Crystal & Symmetry & Case & Theory & V/N [Å^3/atom] & lab value \\
\hline
Sr4TeSe3 & #74 & - & HSE06 hybrid DFT & 32.5 & - \\
ErCuGe & #194 & - & r2SCAN meta-GGA & 18.7 & - \\
Sr4As2ClBr & P-1 & P2/m order & HSE06 hybrid DFT & 32.5 & - \\
Pb4Mg2Se5Te & P-3m1 & +2.4% biaxial strain in the (11-20) plane & PET-OMAD-S (machine-learned potential) & 27.3 & - \\
LuZrNO2 & #74 & - & DFT (PBEsol) & 12.8 & - \\
C4H6N4O3S2 & #2 & pressure: 6 GPa & rVV10 & 8.8 & C4H6N4O3S2 (P-1) at ambient pressure: volume = 10.81 Å³/atom (100 K, diffraction) \\
Cd6S5Te & #146 & pressure: 6 GPa & r2SCAN meta-GGA & 24.6 & - \\
Sc6CN2 & #12 & - & HISS & 16.3 & - \\